In the lab, GaS (3-layer polytype, R-3m) shows a band gap of 2.55 eV (film, room-temperature photoluminescence). When GaS (R-3m) (-1% uniaxial strain along [1-100]) is calculated with r²SCAN, the calculated band gap E_g is 1.9 eV.